Simulation summary

GaAlAs$_2$ in P3m1, #156, ε$_{biax}$ = -0.8% in the (0001) plane | PET-OMat-S (machine-learned potential) | energy relative to the unstrained cell: 1.446 meV/atom | mean in-plane stress, positive in tension: -1.239 GPa
Pb$_3$Hf$_2$SnO$_9$ in P4mm, #99 | GGA-PBE | calculated band gap: 2.4 eV
Cu$_3$PS$_4$ in Pm, #6, ε$_{biax}$ = +0.8% in the (001) plane | PET-OMAD-S (machine-learned potential) | volume: 17 Å³ per atom [expt.: unstrained Cu3PS4 (Pmn21): volume = 17.52 Å³/atom (diffraction)]
GaBP2 in R3m, at 4.5 GPa | PET-OMAD-S (machine-learned potential) | volume: 15 Å³ per atom
ZrS2, sheet, on the lattice of SnS2 | HSE06@PBE | calculated smallest direct gap: 2.902 eV
cubic CsPbBr3 in Pm-3m, at 2 GPa | GGA-PBE | bulk modulus: 27 GPa [expt.: CsPbBr3 (orange 3D perovskite, Pnma): bulk modulus = 15 GPa (single crystal, high-pressure single-crystal XRD)]
Nb in Im-3m | SevenNet-l3i5 (machine-learned potential) | elastic constant C11: 228.1 GPa | elastic constant C12: 150.4 GPa | elastic constant C44: -3.32 GPa [expt.: C11 = 245.6 GPa (single crystal, 300 K), C12 = 134 GPa (single crystal, 300 K), C44 = 29 GPa (bcc)]
AlPO4 in I-4, -2% biaxial strain in the (001) plane | GGA-PBEsol | volume: 15 Å³ per atom [expt.: unstrained AlPO4 (I-4): volume = 12.94 Å³/atom (diffraction)]
CdSnO2 in P4/nmm | HSE06@PBE | calculated band gap: 1.5 eV
Ge$_2$C$_3$ in R3m, #160, ε$_{biax}$ = -3% in the (0001) plane | DFT-LDA | volume: 10 Å³ per atom
Al$_3$AsSe$_3$ in R3m, #160 | PET-OMat-S (machine-learned potential) | volume: 24 Å³ per atom
Ga$_6$PAs$_2$Sb$_3$ in Pm, #6, +1% uniaxial deformation along [010], cell otherwise fixed | GGA-PBEsol | mean distance to the nearest neighbour: 2.477 Å | shortest distance from P to its first shell of neighbours: 2.352 Å | longest distance from P to its first shell of neighbours: 2.481 Å
TaPtS$_4$ in P2/m, #10 | DFT-LDA | volume: 18 Å³ per atom
WMoS2Se2 in Pm | r²SCAN | calculated band gap: 0.9 eV [expt.: WMoS2Se2 (alloy, P63/mmc): optical gap = 1.74 eV (nanostructure, UV-Vis absorbance)]
In3Ga3N4As2 in Cm, +2% biaxial strain in the (001) plane | GGA-PBEsol | longest distance from Ga to its first shell of neighbours: 2.340 Å | strain normal to the (001) plane: -1.987 %
SnSi$_3$C$_2$Ge$_2$ in Amm2, #38, P = 1.5 GPa | GGA-PBEsol | longest distance from Si to its first shell of neighbours: 2.026 Å | change in volume: -1.356 %
VMnB$_4$ in Pmmm, #47, biaxially strained by +2.4% in the (100) plane, cell otherwise fixed | MACE-MPA-0 (machine-learned potential) | energy relative to the unstrained cell: 14.60 meV/atom | mean in-plane stress, positive in tension: 11.95 GPa
RuCoAl$_2$ in P4/mmm, #123 | GGA-PBEsol | density of states within about 0.2 eV of the Fermi level: 0.546 states/eV per atom | mean Fermi velocity: 4.013 10⁵ m/s | shear modulus (Hill average): 117.8 GPa | Young's modulus (Hill average): 296.4 GPa | elastic constant C11: 323.2 GPa | elastic constant C12: 136.8 GPa
CrWN$_2$ in P-6m2, #187, ε$_{biax}$ = -1.5% in the (0001) plane | GGA-PBEsol | volume: 9 Å³ per atom
CuCr4FeS8 in F-43m | revPBE (remark: doubtful: it includes the strain energy of another functional's geometry) | formation energy: -0.6 eV per atom
fluorite-type NiSi$_2$ | rSCAN | density of states within about 0.2 eV of the Fermi level: 0.271 states/eV per atom | mean Fermi velocity: 7.239 10⁵ m/s
Pr$_3$MnZn$_{10}$ in Pmmm, #47 | GGA-PBE | lattice constant a: 4.144 Å | lattice constant b: 4.402 Å | lattice constant c: 15.76 Å
Ta$_2$O$_5$ in Cmmm, #65, ε$_{biax}$ = -0.5% in the (001) plane | GGA-PBEsol (remark: doubtful) | mean electron effective mass: 0.39 electron masses
InAlSb2 in R3m | HSE06@PBE | calculated band gap: 0.8 eV
Al2TaCo3 in Cm | WC | calculated band gap: 0.0 eV
ScInN$_2$ in P4/mmm, #123, P = 4.5 GPa | GGA-PBEsol | calculated band gap: 0.7 eV
CdB$_4$Ge in Pmmm, #47 | GGA-PBEsol | density of states within about 0.2 eV of the Fermi level: 0.254 states/eV per atom
eta-Cu$_2$In | DFT-LDA | density of states within about 0.2 eV of the Fermi level: 0.203 states/eV per atom
Ti$_2$PdZn in P4/mmm, #123 | MACE-MPA-0 (machine-learned potential) | volume: 16 Å³ per atom
TiSi$_2$NbC$_4$ in P3m1, #156, ε$_{biax}$ = -1.6% in the (0001) plane | PET-OMAD-S (machine-learned potential) | volume: 12 Å³ per atom
Lu$_2$S$_3$ in R-3c, #167 | GGA-PBEsol | hole mass (harmonic mean over directions): 0.482 m_e
RuPdNi2Si4 in Pm | SevenNet-l3i5 (machine-learned potential) (remark: doubtful: it relaxed to a cell whose proportions differ from the given one's by over 8%) | formation energy: -0.5 eV per atom